Calculated properties

At the r2SCAN+rVV10 level, NaAgTe6 [R-3m] shows an average volume per atom of 29.8 Å^3/atom.
At the r²SCAN level, Ba2UN2S2 [I4/mmm] shows an average volume per atom of 22.2 Å^3/atom.
According to GGA-PBEsol, LaZn2Sn2 [I4/mmm] has an average volume per atom of 22.8 Å^3/atom.
According to r2SCAN+rVV10, Cs2GeI4 [I4/mmm] has an average volume per atom of 46.0 Å^3/atom.
At the r2SCAN+rVV10 level, double perovskite Cs2KScCl6 shows an average volume per atom of 31.5 Å^3/atom.
As measured, BiBr3 (P21/c) has a volume of 33.01 Å³/atom (diffraction). According to r2SCAN+D4, bismuth bromide (BiBr3) [P2_1/c] has an average volume per atom of 32.7 Å^3/atom.
According to r²SCAN, Y3Ru2Te2 [R-3m] has an average volume per atom of 26.1 Å^3/atom.
At the HSE level, FrLaO2 [R3m] shows an average volume per atom of 21.9 Å^3/atom.
According to r²SCAN, LiScZrAl3 [R-3m] has an average volume per atom of 17.9 Å^3/atom.
When CsSbSe2 (P21/c) is measured, the volume is 35.65 Å³/atom (diffraction). According to r²SCAN, CsSbSe2 [Cm] has an average volume per atom of 39.3 Å^3/atom.
At the r2SCAN+rVV10 level, half-Heusler HfIrAs shows an average volume per atom of 18.7 Å^3/atom.
According to r2SCAN+rVV10, Cr2Se2IBr [Pmmm] has an average volume per atom of 24.6 Å^3/atom.
According to r²SCAN, Ba3Pd2ZnP3 [P-62m] has an average volume per atom of 24.5 Å^3/atom.
Experimentally, UB2 (P6/mmm) has a volume of 11.28 Å³/atom (diffraction). At the r²SCAN level, AlB2-type uranium diboride shows an average volume per atom of 11.1 Å^3/atom.
According to r2SCAN+rVV10, CsRbTe [P4/nmm] has an average volume per atom of 49.0 Å^3/atom.
At the r2SCAN+rVV10 level, Bi2AuGeSe5 [P2/m] shows an average volume per atom of 26.9 Å^3/atom.
At the r²SCAN level, LaYRu4B4 [F222] shows an average volume per atom of 14.7 Å^3/atom.
According to r2SCAN+D4, ZnAs2O3Cl2 [Pnma] has an average volume per atom of 17.4 Å^3/atom.
At the r²SCAN level, CsNb3Sn5 [P6/mmm] shows an average volume per atom of 31.0 Å^3/atom.
According to r²SCAN, La2Pt2In [P4/mbm] has an average volume per atom of 24.8 Å^3/atom.
At the r²SCAN level, Cu3Zr5Te12 [P2/m] shows an average volume per atom of 29.9 Å^3/atom.
According to r²SCAN, BaAgO2 [P4_2/mmc] has an average volume per atom of 17.5 Å^3/atom.
At the r²SCAN level, Li2ZnGeTe4 [I-4] shows an average volume per atom of 30.0 Å^3/atom.
According to r²SCAN, Ti6Re [R-3] has an average volume per atom of 16.8 Å^3/atom.